| Crystal | Symmetry | Case | Theory | Bulk modulus K [GPa] | measured |
|---|---|---|---|---|---|
| GeSiS2Se2 | C2 | - | PET-OMAD-S (machine-learned potential) | 19 | - |
| Ti3GaB4 | Pmmm, no. 47 | - | GGA-PBEsol | 208 | - |
| Ta2Mo | P4/nmm, no. 129 | - | EAM (force field) | 212 | - |
| SnGe9 | Imm2 | - | GGA-PBEsol | 63 | - |
| Sc3CoAl3SiGe | P-6, no. 174 | - | MACE-MPA-0 (machine-learned potential) | 110 | - |
| Ca7LaZn2 | Amm2 | - | SevenNet-0 (machine-learned potential) | 21 | - |
| Ta5NbS6 | P-31m, no. 162 | - | PET-OMat-S (machine-learned potential) | 192 | - |
| Cu3VSe3Te | R3m, no. 160 | - | GGA-PBEsol | 40 | - |
| LiScCuAl | F-43m, no. 216 | - | GGA-PBEsol | 86 | - |
| Ag2CdSnS2Se2 | C2, no. 5 | - | GGA-PBEsol | 57 | - |
| Sr2PI | P-3m1, no. 164 | - | GGA-PBEsol | 29 | - |
| CaTiO3 | R-3, no. 148 | - | r²SCAN | 151 | CaTiO3 (Pnma): bulk modulus 175 GPa (ultrasonic interferometry) |
| Au4H4SeS3 | Cm, no. 8 | - | rVV10 | 23 | - |
| Cd2ZnSeSTe | C2 | - | GGA-PBEsol | 54 | - |
| Zr2ZnGa3 | R-3m, no. 166 | - | PET-MAD-S 1.6 (machine-learned potential) | 104 | - |
| Cs2IrClBr5 | I4mm, no. 107 | - | GGA-PBEsol | 12 | - |
| TiHf2O6 | P-31m, no. 162 | - | SevenNet-0 (machine-learned potential) | 201 | - |
| half-Heusler TiIrSb | F-43m | - | PET-OMAD-S (machine-learned potential) | 178 | - |
| MgPdInSn | P3m1, no. 156 | - | GGA-PBEsol | 64 | - |
| Ag4LiI5 | R-3m | - | GGA-PBEsol | 39 | - |
| Ba2TiTaO6 | P4/mmm, no. 123 | - | GGA-PBEsol | 183 | - |
| TiPtAl5 | P4/mmm | - | PET-OMAD-S (machine-learned potential) | 114 | - |
| MgLaPd2Al | I-4m2, no. 119 | - | GGA-PBEsol | 91 | - |
| MoAs2 | C2/m, no. 12 | under 5 GPa | GGA-PBEsol | 180 | - |
| RbGeSbI6 | P312, no. 149 | - | GGA-PBEsol | 9 | - |
| AlSc3GaN5 | R3m, no. 160 | - | PET-OMat-S (machine-learned potential) | 197 | - |
| ordered AgGa1.5Al1.5 | R32, no. 155 | - | PET-OMAD-S (machine-learned potential) | 72 | - |
| Ba2VSbO6 | Fm-3m, no. 225 | - | GGA-PBEsol | 156 | - |
| Pd4CuGaAs | P4/mmm, no. 123 | - | GGA-PBEsol | 170 | - |
| CaInO6I | P312, no. 149 | - | PET-MAD-S 1.6 (machine-learned potential) | 97 | - |
| Ba2ZrS2Te2 | I4/mmm | - | GGA-PBEsol | 50 | - |
| MgScNi | I4mm, no. 107 | - | HSE | 64 | - |